Computed values

| Compound | Symmetry | Case | Theory | Remark | Result | expt. |
|---|---|---|---|---|---|---|
| KPtCoF5 | Imma | - | PBE+U | - | E_form -2.18 eV atom⁻¹ | - |
| YIn2Cu3O6 | C2/m, No. 12 | - | DFT (PBEsol) | - | minimum distance from In to its nearest neighbors 2.191 Å; distance from In to its farthest first-shell neighbor 2.194 Å | - |
| Sc4GaN5 | R-3m | - | optB86b-vdW | - | electron effective mass 0.32 m₀ | - |
| HfWO5 | Pm, No. 6 | under biaxial strain of -1% in the (010) plane | PET-OMat-S (machine-learned potential) | - | total energy per atom referenced to zero strain 3.669 meV atom⁻¹; mean in-plane stress σ∥ (positive = tensile) -4.194 GPa | - |
| Pd3NiGe2Si2 | Pm | - | rSCAN | - | calculated bandgap 0.00 eV | - |
| V2WCN2 | Amm2, No. 38 | under biaxial strain of +1.5% in the (001) plane | PET-OMat-S (machine-learned potential) | - | V/N 9.6 Å^3/atom | - |
| Cd6S5Te | P3m1, No. 156 | under biaxial strain of -2.25% in the (0001) plane | Stillinger-Weber (force field) | - | total energy per atom referenced to zero strain 11.27 meV atom⁻¹; mean in-plane stress σ∥ (positive = tensile) -3.221 GPa | - |
| Hf3VC2N2 | R3m | - | PET-OMAD-S (machine-learned potential) | - | compression modulus 247 GPa | - |
| GeSc2TiO6 | R3, No. 146 | under biaxial strain of -1% in the (0001) plane | DFT (PBEsol) | doubtful | directional harmonic mean hole mass ⟨1/mh*⟩⁻¹ 4.158 m₀ | - |
| In2O3 | C2/m, No. 12 | +2% biaxial strain in (100), no Poisson relaxation | DFT (PBEsol) | - | total energy per atom referenced to zero strain 9.802 meV atom⁻¹; mean in-plane stress σ∥ (positive = tensile) 6.021 GPa | - |
| La5Sn3 | P63/mcm | - | DFT (PBE) | - | density of states within about 0.4 eV of the Fermi energy 1.087 states/eV per atom | - |
| ordered Ta0.5Nb0.5Al3 | C2/m, No. 12 | +1.6% strain applied along the [001] axis | r2SCAN meta-GGA | - | distance from Ta to its farthest first-shell neighbor 2.907 Å; mean transverse strain ε_trans -0.252 % | - |
| rutile TiO2 | P42/mnm | +1.5% biaxial strain in the (001) plane, other dimensions held | GFN1-xTB (tight binding) | - | total energy per atom referenced to zero strain 3.637 meV atom⁻¹; mean in-plane stress σ∥ (positive = tensile) 4.006 GPa | - |
| Ni2TiO4 | Fd-3m | at 10 GPa | rigid-ion Morse (force field) | - | V/N 10.0 Å^3/atom | - |
| ZrSeTe | P-6m2 | - | PBE+D3(BJ) | - | density 6.180 g/cc; nearest-neighbor distance averaged over all atoms 2.806 Å; unit cell dimension a 3.747 Å; cell length c 13.16 Å; mean bond length between the Zr site and its 6 nearest neighbours 2.806 Å | - |
| Ba3B2As4 | P212121 | +2% biaxial strain in the (010) plane | DFT (PBE) | doubtful | electron effective mass 1.01 m₀ | - |
| rutile MgF2 | - | under biaxial strain of -2% in the (001) plane | GW (G₀W₀@PBE) | - | calculated smallest direct gap 11.30 eV | unstrained MgF2 (P42/mnm): band gap = 12.4 eV (reflectance) |
| BaSrZr2Se6 | P-6m2, No. 187 | using the BaSrZr2S6 cell parameters | DFT (PBEsol) | - | nearest-neighbor distance averaged over all atoms 2.768 Å; mean bond length between the Se site and its 2 nearest neighbours 2.619 Å | - |
| LiFe11O17 | Cm, No. 8 | - | PBE+U | - | E_form -1.70 eV atom⁻¹ | - |
| InNiF4 | Pbcn, No. 60 | - | r2SCAN meta-GGA | - | maximum site-projected spin moment 1.710 Bohr magnetons | - |
| WGePt | Amm2 | - | r2SCAN meta-GGA | - | V/N 15.7 Å^3/atom | - |
| BaEuPbP2 | Cmc21, No. 36 | - | PBE+U | - | V/N 30.8 Å^3/atom | - |
| SnCl4 | P2/c, No. 13 | - | GLLB-SC | - | electron effective mass 0.93 m₀ | - |
| hcp Cd | P63/mmc | - | DFT (PBEsol) | - | unit cell dimension a 2.941 Å; cell length c 5.638 Å; density 8.842 g/cc; nearest-neighbor distance averaged over all atoms 2.941 Å; minimum distance from Cd to its nearest neighbors 2.941 Å; distance from Cd to its farthest first-shell neighbor 3.291 Å | a = 2.979, c = 5.617 Å (293 K), density = 8.64 g/cm³ (given as specific gravity) |
| cristobalite-like BPO4 | - | - | DFT (PBEsol) | doubtful | directional harmonic mean hole mass ⟨1/mh*⟩⁻¹ 3.722 m₀ | - |
| NiAs-type FeTe | - | - | DFT (PBEsol) | - | density of states within about 0.2 eV of the Fermi energy 0.846 states/eV per atom; mean magnitude of the group velocity on the Fermi surface 3.404 10⁵ m/s; spin polarization near EF -6.94 %; maximum site-projected spin moment 1.473 Bohr magnetons | FeTe (P4/nmm): ordered moment = 2 μB (for Fe) |
| TiSiO4 | F-43m, No. 216 | - | MACE-MPA-0+D3(BJ) (machine-learned potential) | - | isotropic shear modulus μ (Hill approximation) 25.99 GPa; polycrystalline Young's modulus (Hill) 72.09 GPa; elastic stiffness coefficient c11 127.8 GPa; elastic stiffness coefficient c12 95.69 GPa; elastic stiffness coefficient c44 35.91 GPa; Poisson's ratio from the Hill-averaged bulk and shear moduli 0.387 | - |
| GeSi3 | P-4m2 | on the lattice of SnSi3 | GFN1-xTB (tight binding) | without LO-TO splitting | top zone-centre optical mode 376 cm-1 | Si0.75Ge0.25 (diamond-type random alloy, Fd-3m): highest zone-centre phonon = 502 cm⁻¹ (film, 300 K, Raman scattering) |
| ordered Sn0.25Si0.25Ge0.5 | I-42d, No. 122 | - | PET-OMAD-S (machine-learned potential) | - | V/N 24.5 Å^3/atom | - |
| SrGeMoO6 | P312, No. 149 | under biaxial strain of -0.75% in the (11-20) plane | DFT (PBE) | - | electron effective mass 0.81 m₀ | - |
| HfSn3O8 | Pmmm, No. 47 | shear strain of +0.75% between the [100] and [001] directions | DFT (PBE) | - | nearest-neighbor distance averaged over all atoms 2.090 Å; minimum distance from Hf to its nearest neighbors 2.087 Å; distance from Hf to its farthest first-shell neighbor 2.098 Å | - |
| hexagonal epsilon-NbN | - | starting from P63/mmc structure 1 | DFT (PBEsol) | - | density of states within about 0.2 eV of the Fermi energy 0.581 states/eV per atom | - |